Computed values

Formula; Space group; System; Functional; Result; experiment
Li3ScCu3Al2; P3m1; -; DFT-PBE; calculated band gap 0.00 eV; -
BeB2O4; I-4; spin-restricted; DFT-r2SCAN; bulk modulus 227 GPa; -
V2MoO6F4; P21; -; the Bethe-Salpeter equation (on r2SCAN's bands); "binding energy of the lowest singlet exciton by the Bethe-Salpeter equation 1.578 eV; height of the lowest singlet exciton above the lowest triplet 132.9 meV"; -
Tl2SnF6; P-3m1; -; r2SCAN+rVV10; bulk modulus 39 GPa; -
ScZnAl; Imma; -; DFT-r2SCAN; energy of formation -0.47 eV/atom; -
Ta5Ge3; I4/mcm; -; DFT-r2SCAN; "shear modulus 118 GPa; Young's modulus 300 GPa"; -
MnAuCl5; I4; -; r2SCAN+U; "largest atomic moment 4.21 μB; magnetisation 0.00 T; lead of parallel spins over the best other order -9.2 meV per magnetic atom"; -
TlF; P63/m; -; DFT-r2SCAN; electronic permittivity by r2SCAN 3.94; -
BaGe2; P42/mmc; -; DFT-r2SCAN; volume 28.4 Å³/atom; BaGe2 (I41/amd): volume = 27.76 Å³/atom (diffraction)
YInSe3; R3m; -; DFT-HSE06; calculated least direct gap 1.49 eV; -
Li3Al2H8(BH4); P21/c; -; DFT-r2SCAN; "density 0.90 g/cm³; energy above competing phases 45 meV/atom; cohesive energy 2.79 eV/atom"; -
Hf2CBr2; R-3m; -; r2SCAN+rVV10; calculated band gap 0.00 eV; -
HoAu3; I4/mmm; -; DFT-PBE; volume 20.1 Å³/atom; HoAu3 (Pmmn): volume = 19.13 Å³/atom (diffraction)
SiHTe; R-3; -; r2SCAN with spin-orbit coupling; band gap with spin-orbit coupling in r2SCAN 2.20 eV; -
CsMg2Si2; I4/mmm; -; DFT-r2SCAN; net moment 0.00 μB/atom; -
Rb3AuS2; R-3c; -; DFT-HSE06; calculated least direct gap 3.32 eV; -